{"compound": "Fe2B2O5", "space_group": "P-1", "method": "PBE+D3", "remark": "D3 may have made this false", "lattice constant a [Å]": 3.138, "lattice constant b [Å]": 6.485, "lattice constant c [Å]": 8.917, "cell angle α [degrees]": 102.80, "cell angle β [degrees]": 88.05, "cell angle γ [degrees]": 94.66, "measured": "a = 3.239, b = 6.168, c = 9.387 Å (single crystal, single-crystal X-ray diffraction, on the paper's own axes)"}
{"compound": "Ge (germanium)", "method": "PBE0", "lattice constant a [Å]": 5.677, "measured": "a = 5.658 Å (diamond, table headed low temperature)"}
{"compound": "orthorhombic zinc silicon nitride", "method": "GGA-PBEsol", "lattice constant a [Å]": 5.239, "lattice constant b [Å]": 6.237, "lattice constant c [Å]": 5.026, "measured": "a = 5.246, b = 6.28, c = 5.022 Å (powder XRD, on the paper's own axes)"}
{"compound": "hexagonal Pd2Ge", "method": "GGA-PBEsol", "lattice constant a [Å]": 6.718, "lattice constant c [Å]": 3.388, "measured": "a = 6.712, c = 3.408 Å (Fe2P type)"}
{"compound": "2H-tin disulfide", "method": "HSEsol", "lattice constant a [Å]": 3.634, "lattice constant c [Å]": 6.216, "measured": "a = 3.65, c = 5.88 Å (hexagonal)"}
{"compound": "Al5Co2", "space_group": "P63/mmc", "method": "BLYP", "lattice constant a [Å]": 7.764, "lattice constant c [Å]": 7.657, "measured": "a = 7.671, c = 7.62 Å (hexagonal)"}
{"compound": "CaTe2O5", "space_group": "P21/c", "method": "BLYP", "lattice constant a [Å]": 10.008, "lattice constant b [Å]": 6.083, "lattice constant c [Å]": 11.223, "cell angle β [degrees]": 112.43}
{"compound": "NaH (sodium hydride)", "space_group": "Fm-3m", "method": "PBE0", "lattice constant a [Å]": 4.805, "measured": "a = 4.89 Å (rock salt)"}
{"compound": "FeGa3", "space_group": "P42/mnm", "method": "r2SCAN0", "lattice constant a [Å]": 6.142, "lattice constant c [Å]": 6.413, "measured": "a = 6.263, c = 6.555 Å (tetragonal FeGa3 type, powder, X-ray diffraction)"}
{"compound": "L21 AlTiCo2", "method": "MS2", "lattice constant a [Å]": 5.820, "measured": "a = 5.847 Å (L2_1 (Heusler))"}
{"compound": "TlBiTe2 (thallium bismuth telluride)", "space_group": "R-3m", "method": "rev-vdW-DF2", "lattice constant a [Å]": 4.550, "lattice constant c [Å]": 23.540, "measured": "a = 4.526, c = 23.116 Å (CsCl2I type)"}
{"compound": "GaBr3", "space_group": "P21/c", "method": "r2SCAN+rVV10", "lattice constant a [Å]": 8.793, "lattice constant b [Å]": 5.536, "lattice constant c [Å]": 10.900, "cell angle β [degrees]": 107.80}
{"compound": "BiMg2VO6", "space_group": "Pnma", "method": "r2SCANh", "lattice constant a [Å]": 12.228, "lattice constant b [Å]": 5.434, "lattice constant c [Å]": 7.887}
{"compound": "Zn2CaN2", "space_group": "P-3m1", "method": "vdW-DF2", "lattice constant a [Å]": 3.536, "lattice constant c [Å]": 6.210, "measured": "a = 3.464, c = 6.01 Å (powder X-ray diffraction)"}
{"compound": "rhombohedral bismuth triiodide", "method": "HSE", "lattice constant a [Å]": 7.749, "lattice constant c [Å]": 22.922, "measured": "a = 7.525, c = 20.703 Å (trigonal layered)"}
{"compound": "MoPt", "space_group": "Pmma", "method": "r2SCAN+D3", "lattice constant a [Å]": 4.458, "lattice constant b [Å]": 2.717, "lattice constant c [Å]": 4.929, "measured": "a = 4.475, b = 2.729, c = 4.914 Å (on the paper's own axes)"}
{"compound": "B2 NiAl", "space_group": "Pm-3m", "method": "LAK", "lattice constant a [Å]": 2.892, "measured": "a = 2.887 Å (B2)"}
{"compound": "tetragonal molybdenum disilicide", "method": "r2SCAN+D4", "lattice constant a [Å]": 3.191, "lattice constant c [Å]": 7.799, "measured": "a = 3.2, c = 7.88 Å (tetragonal)"}
{"compound": "Ba6SbB3S12", "space_group": "P21/c", "method": "rVV10", "lattice constant a [Å]": 12.983, "lattice constant b [Å]": 21.236, "lattice constant c [Å]": 8.448, "cell angle β [degrees]": 101.67}
{"compound": "CuH (copper hydride)", "space_group": "P63mc", "method": "revPBE+D3", "lattice constant a [Å]": 2.777, "lattice constant c [Å]": 4.455, "measured": "a = 2.893, c = 4.614 Å (wurtzite)"}
{"compound": "Ag7AsS6", "space_group": "P213", "method": "revTPSS", "lattice constant a [Å]": 10.394, "measured": "a = 10.475 Å (diffraction)"}
{"compound": "NaH3Se2O6 (sodium trihydrogen selenite)", "space_group": "P21/c", "method": "BLYP", "lattice constant a [Å]": 5.947, "lattice constant b [Å]": 5.353, "lattice constant c [Å]": 11.863, "cell angle β [degrees]": 117.62}
{"compound": "CrSc3O6", "space_group": "R-3", "method": "revTPSS", "lattice constant a [Å]": 8.787, "lattice constant c [Å]": 10.240, "measured": "a = 8.82, c = 10.22 Å"}
{"compound": "half-Heusler SnPdHf", "space_group": "F-43m", "method": "r²SCAN", "lattice constant a [Å]": 6.325, "measured": "a = 6.299 Å (diffraction)"}
{"compound": "spinel trinickel tetrasulfide", "method": "RPBE", "lattice constant a [Å]": 9.555, "measured": "a = 9.48 Å"}
{"compound": "phenacite-type germanium nitride", "method": "r2SCAN+rVV10", "lattice constant a [Å]": 8.028, "lattice constant c [Å]": 3.076, "measured": "a = 8.028, c = 3.077 Å (β)"}
{"compound": "C15 V2Zr", "method": "vdW-DF3-opt2", "lattice constant a [Å]": 7.290, "measured": "a = 7.448 Å (MgCu2 type (C15))"}
{"compound": "Sn2ZnNa2S6", "space_group": "Fdd2", "method": "r²SCAN", "lattice constant a [Å]": 13.058, "lattice constant b [Å]": 23.703, "lattice constant c [Å]": 7.329, "measured": "a = 12.951, b = 23.58, c = 7.285 Å (293 K, diffraction, on the paper's own axes)"}
{"compound": "Bi2I4O13", "space_group": "P212121", "method": "r²SCAN", "lattice constant a [Å]": 5.763, "lattice constant b [Å]": 12.386, "lattice constant c [Å]": 16.952, "measured": "a = 5.683, b = 12.394, c = 16.849 Å (163 K, diffraction, on the paper's own axes)"}
{"compound": "cubic barium fluoride", "space_group": "Fm-3m", "method": "B3LYP", "lattice constant a [Å]": 6.265, "measured": "a = 6.2 Å (cF12)"}
{"compound": "CuCsS6", "space_group": "P-1", "method": "r2SCAN0", "lattice constant a [Å]": 7.296, "lattice constant b [Å]": 10.813, "lattice constant c [Å]": 11.256, "cell angle α [degrees]": 74.47, "cell angle β [degrees]": 85.14, "cell angle γ [degrees]": 78.34}
{"compound": "MoCeO4Cl", "space_group": "Pc", "method": "BLYP", "lattice constant a [Å]": 9.857, "lattice constant b [Å]": 6.044, "lattice constant c [Å]": 7.978, "cell angle β [degrees]": 90.03}